Calculated properties

Q: What does HSE06 hybrid DFT give for Co2O3 (Fddd)?
A: The calculated band gap is 2.79 eV.
Experimentally, Co2O3 (phase not stated) has a band gap of 1.8 eV (approximate value).

Q: What does r2SCAN meta-GGA give for Cu₈Ru₃₂C (P3̄m1, #164) (without spin polarization)?
A: The calculated band gap is 0.00 eV.

Task: estimate the HSE06 hybrid DFT result for La₁₅TlO₂₄ (R3̄, #148).
Answer: calculated band gap 3.70 eV

Task: estimate the r²SCAN0 result for OsSi₂₃O₄₈ (C2/m, #12).
Answer: calculated band gap 4.00 eV

Q: What does r2SCAN meta-GGA give for RbF (Pm3̄m, #221)?
A: The calculated band gap is 7.26 eV.
In experiments on RbF (Fm-3m), the band gap is 10.3 eV.

Q: What does HSE06 hybrid DFT give for Bi₃Sr₃Ba₄KTe₃ (P2₁/m, #11)?
A: The calculated band gap is 1.13 eV.

Q: What does DD-RSH-CAM with spin-orbit coupling give for Hg2SO4 (P2/c)?
A: The calculated band gap is 4.29 eV.

Task: estimate the HSE06 hybrid DFT result for Ni₂As₂O₇ (P3̄, #147).
Answer: calculated band gap 2.66 eV

Q: What does HSE06 hybrid DFT give for La2MgO4 (P4/nmm)?
A: The calculated band gap is 4.74 eV.

Task: estimate the HSE06 hybrid DFT result for CeSiO4 (I41/amd).
Answer: calculated band gap 3.19 eV

Q: What does HSE06 hybrid DFT give for Mo₃InSeS₂ (Pm, #6)?
A: The calculated band gap is 0.00 eV.

Q: What does r²SCAN+rVV10 give for ordered Rb₀.₅Li₀.₅Sn (C2/c, #15)?
A: The calculated band gap is 0.65 eV.

Task: estimate the HSE06 hybrid DFT result for TiBaSiO₅ (P2₁/c, #14).
Answer: calculated band gap 5.26 eV

Q: What does HSE06 hybrid DFT give for Pd₅MgSi (P4/mmm, #123)?
A: The calculated band gap is 0.00 eV.

Q: What does HSE06 hybrid DFT give for TiGaInO₅ (Pnma, #62)?
A: The calculated band gap is 4.11 eV.

Task: estimate the r2SCAN meta-GGA result for ZnRe₆Mo₂W₃Hf₆ (R3̄m, #166).
Answer: calculated band gap 0.00 eV

Q: What does HSE06 hybrid DFT give for Mn4Po3Se (I-42m)?
A: The calculated band gap is 2.16 eV.

Task: estimate the HSE06 hybrid DFT result for Al₂GeO₅ (Cc, #9).
Answer: calculated band gap 5.99 eV

Q: What does HSE06 hybrid DFT give for BSe (R-3m)?
A: The calculated band gap is 2.65 eV.

Task: estimate the HSE06 hybrid DFT result for YSiBO5 (P21/c).
Answer: calculated band gap 7.22 eV

Task: estimate the DD-RSH-CAM with spin-orbit coupling result for ZnCuLuSe₃ (R3m, #160).
Answer: calculated band gap 2.14 eV

Q: What does HSE06 hybrid DFT give for Si11C13 (P63cm)?
A: The calculated band gap is 3.04 eV.

Task: estimate the r2SCAN meta-GGA result for CuBa₃NaTe₄ (R3m, #160).
Answer: calculated band gap 1.16 eV

Q: What does r2SCAN meta-GGA give for PdSi (I4/mmm, #139)?
A: The calculated band gap is 0.00 eV.
Measurements on PdSi (B31, Pnma) find a band gap of 0 eV (a metal, no gap).